ScAlO3 [R3c, #161]
functional: SevenNet-0 (machine-learned potential)
frequency of the lowest Γ-point optical mode (negative values denote imaginary frequencies): 227.3 cm-1

rutile TiO2, W on the Ti site, 1 out of 8
functional: TPSS
remark: doubtful
net spin magnetization integrated over the cell: 0.293 μ_B
highest spin magnetic moment among all atomic sites: 0.098 μ_B

ordered Sn0.5Ge0.5O2 [Cmmm, #65]
functional: HSE06@PBE
calculated direct band gap: 2.381 eV

WAsBr [P63mc, #186]
functional: r2SCAN+D3(BJ)
calculated band gap: 0.79 eV

ordered Ba0.5Sr0.5TiO3 [P4mm, #99], F on the O site (site 2 of 4), 1 out of 24
functional: SevenNet-0 (machine-learned potential)
ΔE_sub: -0.70 eV

Si2GeC [P-4m2]
functional: DFT (PBE)
volume: 15.3 A^3/atom

Ta6C2N [P312, #149]
functional: DFT (PBE)
density of states within about 0.4 eV of the Fermi energy: 0.339 states/eV per atom
G_VRH: 142.4 GPa
E_Hill: 364.2 GPa
highest Gamma-point phonon wavenumber of the calculated cell: 676.1 cm-1
excess enthalpy over a mechanical mixture of P-31m Ta2N and P-31m Ta2C: -14.28 meV atom⁻¹

Ag3Sn (100) surface [Pmmn, #59], thickness t = 4.8 Å
functional: DFT (PBE)
density of states within about 0.2 eV of the Fermi energy: 0.464 states/eV per atom

w-AlN (10-10) surface, thickness t = 10.8 Å
functional: HSE06@PBE
conduction band minimum below the vacuum level: 2.64 eV
expt.: AlN (P63mc): electron affinity 1.9 eV

PtPdNi2 (110) surface [Pmmm, #47], thickness t = 8.7 Å
functional: MACE-MPA-0 (machine-learned potential)
E_surf: 1.65 J/m2

hexagonal Li3P [P63/mmc], (11-20) surface, 10.6 Å film
functional: HSE06@PBE
conduction band minimum below the vacuum level: 3.01 eV

SiO2 [Cc, #9]
functional: DFT (PBEsol)
calculated direct band gap: 5.603 eV
expt.: SiO2 (P42/mnm): optical gap 8.75 eV (single crystal, 290 K, optical absorption threshold)

gamma-GaSe [R3m, #160], 2D form, 2L
functional: rev-vdW-DF2
conduction band minimum below the vacuum level: 4.31 eV
expt.: GaSe (phase not stated): electron affinity 3.35 eV

WMoSe4 [C2/m], sheet, 2 layers
functional: rev-vdW-DF2
conduction band minimum below the vacuum level: 3.94 eV

YZnPO (11-20) surface [R-3m, #166], thickness t = 9.6 Å
functional: MACE-MPA-0 (machine-learned potential)
E_surf: 0.93 J/m2

C49 TiSi2 [Cmcm], (100) surface, 5.3 Å film
functional: optB88-vdW
electron work function: 4.51 eV
expt.: TiSi2 (Fddd): work function 3.95 eV

ordered LiBiSe1.5S0.5 (100) surface [Imm2, #44], thickness t = 8.4 Å
functional: RPBE
ionization potential: 4.67 eV

ScAuGe [P63mc, #186]
functional: SevenNet-0 (machine-learned potential)
volume: 19.1 A^3/atom
expt.: volume 18.34 Å³/atom (diffraction)

Pb2ZrTiO6 [Amm2]
functional: DFT (PBE)
G_VRH: 24.40 GPa
E_Hill: 64.45 GPa
polycrystalline Poisson's ratio ν (Hill average): 0.321
polycrystalline longitudinal elastic wave velocity v_l: 3.518 km s⁻¹
transverse sound velocity v_t of the polycrystalline aggregate: 1.807 km s⁻¹
expt.: PbZr0.5Ti0.5O3 (alloy): shear modulus 30 GPa (ceramic, sample possibly porous)

PdPb2 (101) surface [I4/mcm, #140], thickness t = 11.1 Å
functional: PET-OMAD-S (machine-learned potential)
E_surf: 0.55 J/m2

Na3YCl6 (11-20) surface [R-3, #148], thickness t = 14.1 Å
functional: DFT (PBE)
calculated band gap: 4.45 eV

10H-PbI2, 2D form, 1-layer slab
functional: r2SCAN+rVV10
conduction band minimum below the vacuum level: 3.71 eV

ordered Na0.5Li0.5GaTe2 [I-4, #82]
functional: DFT (PBEsol)
cell parameter a: 6.756 angstrom
c-axis lattice parameter: 11.11 angstrom
mass per unit volume: 4.454 g/cm³
nearest-neighbor distance averaged over all atoms: 2.692 angstrom
minimum nearest-neighbour distance: 2.612 angstrom

face-centered cubic Pd
functional: PW91
density of states within about 0.2 eV of the Fermi energy: 2.115 states/eV per atom
average v_F: 2.939 10⁵ m/s